DFT results

formula, space group, case, method, remark, result, measured
corundum-type Mg4Ta2O9, -, (0001) plane strained biaxially by +0.75%, MACE-MPA-0 (machine-learned potential), -, mean atomic volume 11.3 Å³ per atom, unstrained Mg4Ta2O9 (P-3c1): volume 10.82 Å³/atom (diffraction)
Fe5 Mn1 Ni2, No. 131, -, DFT (PBEsol), -, DOS within ~0.4 eV of EF 1.358 states/eV per atom; spin polarization near EF -23.57 %; max. atomic spin moment ms 2.395 μB; energy relative to the I4/mmm ordering -8.394 meV per atom, -
Al1 Mn1 Pt1 Ti1, No. 216, -, DFT (PBEsol), doubtful: the gap is so narrow that the bands may be inverted, average electron effective mass 0.76 mₑ, -
Ba2Cu4Zn3Ga, P-4m2, -, r2SCAN meta-GGA, -, calculated VBM–CBM gap 0.00 eV, -
Pt1 Se4 Ta1, No. 10, -, r²SCAN+D3(BJ), -, shortest center-to-vertex distance in the Ta coordination polyhedron 2.559 Å; distance from tantalum to the furthest atom in its first coordination sphere 2.603 Å, -
As1 Bi1 In2, No. 115, -, DFT (PBEsol), -, heat of formation -0.03 eV atom⁻¹, -
Sc2TiPd, P4/mmm, on the lattice of Sc2ZrPd, r2SCAN meta-GGA, -, compression modulus 67 GPa, -
Cu2 Se2 Si1 Te2 Zn1, No. 5, -, r2SCAN meta-GGA, -, polycrystalline transverse sound velocity 2.300 km s⁻¹; Debye temperature from elastic constants 266.0 K, -
1T-HfSe2, No. 164, under uniaxial strain of +3% in the [0001] direction, MACE-MPA-0+D3(BJ) (machine-learned potential), -, mean atomic volume 24.6 Å³ per atom, -
Br1 C6 Cl4 N1 O1, No. 4, -, r²SCAN+D3(BJ)-ATM, -, heat of formation 0.00 eV atom⁻¹, -
ZrCoSi, Pnma, -, HISS, -, mean atomic volume 14.3 Å³ per atom, -
Al1 Rh1 Ru1 Ti1, No. 216, -, DFT (PBEsol), -, DOS within ~0.2 eV of EF 0.070 states/eV per atom, -